We ran rSCAN on cubic LiAu₂ in No. 227 (remark: doubtful: it includes the strain energy of another functional's geometry) and found that its formation energy from the elements is -0.33 eV atom⁻¹.
When tetragonal ordered Zr₀.₅Ti₀.₅O₂ in No. 119 ((1,1) superlattice) is calculated with SCAN+rVV10, the computed band gap is 2.64 eV. As measured, Zr0.5Ti0.5O2 (alloy, Pbcn) has a band gap of 3.65 eV (diffuse reflectance at room temperature).